DFT results

crystal  symmetry  case  functional  remark  result  experiment
Y₈Ni  P6̄2m, No. 189  -  SevenNet-l3i5 (machine-learned potential)  without LO-TO splitting  highest zone-center phonon frequency 136 cm⁻¹  -
ordered CdSiP₀.₅As₁.₅  Cm, No. 8  P1 order with 50% unlike pairs  HSE  doubtful: it includes the strain energy of another functional's geometry  energy relative to the C2 order 104.3 meV/atom  -
ordered YCuSe₀.₇₅S₀.₂₅Te  Pm, No. 6  -  PET-MAD-S 1.6 (machine-learned potential)  -  bulk modulus 30 GPa  -
Au₂AlBSe₄  I4̄, No. 82  -  PBE0  -  volume 21.4 Å³ per atom  -
C2H5NO2  P1  at 4 GPa  DFT-LDA  doubtful: it includes the strain energy of another functional's geometry  enthalpy relative to the P31 structure -0.610 meV/atom  -
Sr₂TeSe₂  I4/mmm, No. 139  -  SG4  -  volume 29.6 Å³ per atom  -
Sr2BiSbO2Te3  Cm  -  HSE  -  calculated band gap 1.05 eV  -
barium disilicide  P4₃32, No. 212  +1.2% biaxial strain in the (001) plane  HSE  -  calculated smallest direct gap 0.377 eV; energy relative to the unstrained cell 2.235 meV/atom; mean in-plane stress, positive in tension 1.214 GPa  BaSi2 (Pnma): smallest direct gap = 1.39 eV (film, 500 nm, 295 K, direct absorption edge from photocurrent spectrum)
cadmium ferrite  Imma, No. 74  -  HSE  -  formation energy -1.48 eV per atom  CdFe2O4 (Fd-3m): formation enthalpy = -1065 kJ/mol (298 K)
HgSnBi₂  Fm3̄m, No. 225  -  GGA-PBEsol  -  volume 27.7 Å³ per atom  -
GeSb₂S₄  I4̄m2, No. 119  -  DFT-LDA  doubtful: it includes the strain energy of another functional's geometry  formation energy -0.22 eV per atom  -
Ti₂W₂C₃  R3m, No. 160  -  MACE-MPA-0 (machine-learned potential)  -  volume 11.2 Å³ per atom  -